Calculated properties

Task: estimate the PBE result for TiNbCo₄ (F4̄3m, no. 216).
Answer: density of states N(E) averaged over approximately EF ± 0.2 eV 1.491 states/eV per atom, electron spin polarization in an energy window around EF -7.68 % and maximum local spin moment 0.335 Bohr magnetons

Q: What does PBEsol give for AuSbSSe (R3m, no. 160)?
A: The volume per atom is 28.1 Å3/atom.

Q: What does r2SCAN give for a sheet of GaTe?
A: The E_vac − E_CBM is 3.70 eV.

Task: estimate the PBE result for Ga₃As₂Bi (I4̄m2, no. 119) (on the lattice of Ga3P2Bi).
Answer: bulk elastic modulus 73 GPa

Task: estimate the PBE result for MnFe2CoNi8 (C2/m) (-1% uniaxial strain along [100]).
Answer: net magnetization 1.26 Bohr magnetons per atom

Task: estimate the PBE+U result for K2Ni4O7 (P-31m).
Answer: a-axis length 5.154 angstrom and unit cell dimension c 6.775 angstrom

Task: estimate the MACE-MPA-0 (machine-learned potential) result for Hf₂Ti₂VN₅ (C2/m, no. 12) (-1% biaxial strain in the (001) plane).
Answer: E_strain 3.176 meV atom⁻¹ and mean biaxial stress (tension positive) -4.944 GPa

Q: What does optB86b-vdW give for ordered NbSSe₀.₅Te₀.₅ (P3m1, no. 156) (P3m1 order with 23% unlike pairs) (remark: doubtful)?
A: The density of states N(E) averaged over approximately EF ± 0.4 eV is 0.804 states/eV per atom.

Task: estimate the PBE+U result for Li₂Ti₂CrO₇ (P2₁/m, no. 11).
Answer: net magnetization 0.17 Bohr magnetons per atom

Q: What does PBE give for ordered Hf₀.₈Zr₀.₂N (R3̄m, no. 166)?
A: The density of states N(E) averaged over approximately EF ± 0.2 eV is 0.303 states/eV per atom.

Experimentally, MgCl2 (R-3m) has a refractive index of 1.675 (at 589 nm).
Q: What does PBE give for α-MgCl₂?
A: The mean high-frequency relative permittivity is 2.890, the static refractive index n(0) averaged over directions is 1.700 and the birefringence (ne − no) is -0.080.

Task: estimate the PBE result for ordered Hf₀.₅Ti₀.₅Si (Pmc2₁, no. 26) (-1% uniaxial strain along [010]).
Answer: density of states N(E) averaged over approximately EF ± 0.2 eV 0.262 states/eV per atom

When TiO2 (P42/mnm) is measured, the volume is 10.41 Å³/atom (diffraction).
Q: What does Buckingham (force field) give for TiO₂ (P3₂21, no. 154)?
A: The volume per atom is 21.4 Å3/atom.

Q: What does LDA give for FeCoB (Ima2) (+1.5% biaxial strain in the (001) plane, other dimensions held)?
A: The net magnetization is 0.94 Bohr magnetons per atom.

Measurements on MgF2 (P42/mnm) find a band gap of 12.4 eV (reflectance).
Q: What does GW (G₀W₀@LDA) give for fluorite-type MgF₂?
A: The theoretical direct band gap is 11.55 eV.

Task: estimate the PET-OMat-S (machine-learned potential) result for Cd₅Hg₂S₇ (R3m, no. 160).
Answer: lowest optical phonon frequency at Γ (imaginary shown as negative) 19.26 cm-1